Computed values

sphalerite (ZnS) by TM -> electron effective mass 0.18 m_e; vs experiment: electron mass 0.2 m_e (infrared cyclotron resonance in pulsed fields)
3C-SiC in F-43m by TASK -> electron effective mass 0.27 m_e; vs experiment: electron mass 0.31 m_e (zincblende)
monoclinic GaAlCu₂O₄ in P2/c, No. 13, superlattice period 2 + 2 by AM05 -> electron effective mass 0.57 m_e
SiGeS4 in P-3m1, 1 + 1 superlattice by r2SCAN+D3(BJ) -> electron effective mass 0.41 m_e